- Ti₂Se [#194], under biaxial strain of -1.2% in the (0001) plane: PBEsol average volume per atom 17 A^3/atom [lab value: unstrained Ti2Se (Pnnm): volume 16.46 Å³/atom (diffraction)]
- MnAg8 [I4/mmm]: PBEsol (remark: not the ground state) average volume per atom 16 A^3/atom
- Ag₂ZnPbS₄ [#82], under biaxial strain of -1.5% in the (001) plane: r2SCAN+rVV10 average volume per atom 23 A^3/atom
- ScPt2Zn [I4/mmm]: HISS average volume per atom 16 A^3/atom